compound  symmetry  case  theory  remark  result  measured
trigonal S1 Se1 W1  P-3m1, no. 164  -  GFN1-xTB (tight binding)  -  lowest optical phonon at the zone centre (negative if imaginary) 22.91 cm⁻¹  -
rhombohedral Ni1 O4 Sb1 Tl1  R-3, no. 148  -  PBE+U  -  net moment 0.0 μB per atom  -
Re2 S1 Se3  -  2D slab  r²SCAN  -  density of states within about 0.2 eV of the Fermi level 0.229 states/eV per atom  -
1T-NbSe<sub>2</sub>  -  -1% biaxial strain in the (0001) plane  GFN1-xTB (tight binding)  -  volume 17 Å³ per atom  unstrained NbSe2 (P-6m2): volume = 22.24 Å³/atom (diffraction)
tetragonal Cd2 S1 Se1  P4/mmm, no. 123  -  LDA  -  lattice constant a 3.863 Å; lattice constant c 5.473 Å; density 6.828 g/cm³; mean distance to the nearest neighbour 2.732 Å; shortest distance from Cd to its first shell of neighbours 2.732 Å; longest distance from Cd to its first shell of neighbours 2.737 Å  -
cubic perovskite KMnF3  Pm-3m  spins alternating (111) planes  GGA-PBEsol  -  density 3.484 g/cm³; mean distance to the nearest neighbour 2.252 Å  KMnF3 (perovskite, Pm-3m): density = 3.42 g/cm³
trigonal Al2 As2 In1 Sb1  P3m1, no. 156  -  LDA  -  volume 26 Å³ per atom  -
orthorhombic Nb2 O10 Ta1 V1  Amm2, no. 38  -  GGA-PBEsol  -  volume 16 Å³ per atom  -
MnFe2Pt9  P4/mmm  -  r²SCAN  -  net moment 1.2 μB per atom  -
hexagonal O2 Si1  P6<sub>2</sub>22, no. 180  +2% biaxial strain in the (10-10) plane, other dimensions held  SCAN  -  calculated smallest direct gap 6.195 eV  unstrained O2 Si1 (P42/mnm): optical gap = 8.75 eV (single crystal, 290 K, optical absorption threshold)
monoclinic Cd2 In1 O6 V1  C2/m, no. 12  -1% uniaxial strain along [001]  GGA-PBEsol  -  volume 12 Å³ per atom  -
monoclinic Ge4 Se1 Sn1 Te4  Cm, no. 8  -1% biaxial strain in the (010) plane  r²SCAN  -  lattice constant a 7.715 Å; lattice constant b 4.219 Å; lattice constant c 17.11 Å; density 5.988 g/cm³; mean distance to the nearest neighbour 2.762 Å; shortest distance from Te to its first shell of neighbours 2.784 Å  -
W2Mo2S5Se3  P3m1  -  GFN1-xTB (tight binding)  doubtful: it relaxed to a cell whose proportions differ from the given one's by over 8%  calculated band gap 0.2 eV  -
CuCr4AlTe8  F-43m  -2.4% uniaxial strain along [110]  MACE-MPA-0 (machine-learned potential)  -  volume 26 Å³ per atom  -
trigonal Ga2 Ge2 Te5  P-3m1, no. 164  at 2 GPa  r²SCAN  -  density of states at the Fermi level 0.324 states/eV per atom  -
monoclinic Co3 Ge2 Pt1 Si2  Pm, no. 6  +2% uniaxial strain along [001], other dimensions held  r²SCAN  -  density of states within about 0.2 eV of the Fermi level 0.339 states/eV per atom; energy relative to the unstrained cell 4.465 meV/atom; uniaxial stress, positive in tension 5.596 GPa  -
MgNb2O6  P42/mnm  -0.5% biaxial strain in the (001) plane  MACE-MPA-0 (machine-learned potential)  -  volume 12 Å³ per atom  unstrained MgNb2O6 (Pbcn): volume = 11.31 Å³/atom (diffraction)
tetragonal Li2 Nb1 Se2  P-4m2, no. 115  +0.8% biaxial strain in the (001) plane  rSCAN  -  volume 21 Å³ per atom  -
Al4AsP3  P-43m  +0.75% biaxial strain in the (111) plane  GFN1-xTB (tight binding)  -  volume 22 Å³ per atom  -
tetragonal Hf1 Se4 Zr1  P-4m2, no. 115  at 2 GPa  PET-OMAD-S (machine-learned potential)  without LO-TO splitting  top optical phonon 241 cm⁻¹  -
tetragonal Fe1 Mn1 Ni3 Pt3  P-4m2, no. 115  on the lattice of MnFeCo3Ni3  GGA-PBEsol  -  net moment 1.0 μB per atom  -
tetragonal Br1 Cl1 Rb2  P4/mmm, no. 123  +3% biaxial strain in the (001) plane  PET-OMAD-S (machine-learned potential)  -  volume 33 Å³ per atom  -
trigonal As2 Mg4 O9  P-3, no. 147  at 8 GPa  GGA-PBE  doubtful  hole mass (harmonic mean over directions) 2.312 m_e  -
cubic Co3 Fe4 Pd1  Im-3m, no. 229  -  LDA  -  volume 11 Å³ per atom  -
tetragonal O4 Ti1 Zr1  P-4m2, no. 115  -  GGA-PBE  -  density 5.173 g/cm³; mean distance to the nearest neighbour 1.989 Å; lattice constant a 3.514 Å; lattice constant c 5.280 Å; mean distance from the Ti site to its 4 nearest neighbours 1.960 Å  O4 Ti1 Zr1 (orthorhombic, Pbcn): density = 5.15 g/cm³ (theoretical density from unit cell)
monoclinic O8 Si1 Sn1 Zn4  C2/m, no. 12  -  GGA-PBEsol  -  mean electron mass 0.25 electron masses  -
HfVNi6  P-6m2  -  GGA-PBEsol  -  volume 12 Å³ per atom  -
scheelite SrWO<sub>4</sub>  -  -  GGA-PBE  -  mean electron mass 3.08 electron masses  -
orthorhombic Bi1 Nb1 O6 Pb2  Amm2, no. 38  on the lattice of Ba2BiNbO6  r²SCAN  -  mean electron mass 0.57 electron masses  -
cubic Al2 W1  Fm-3m, no. 225  -  revPBE  -  volume 19 Å³ per atom  -
cotunnite HfO2  Pnma  -1.5% biaxial strain in the (100) plane  r²SCAN  -  longest distance from O to its first shell of neighbours 2.286 Å; strain normal to the (100) plane 1.157 %  -
orthorhombic Ge1 Si15  Amm2, no. 38  +1% biaxial strain in the (010) plane  revTPSS  -  hole mass (harmonic mean over directions) 0.223 m_e  -